When elemental nitrogen (N) in C2/c, No. 15 (ε_[001] = -1%, uniaxial) is calculated with revPBE0, the calculated band gap is 10.41 eV. Measurements on N2 (Pa-3) find an optical gap of 8.5 eV (film, 6 K, VUV absorption).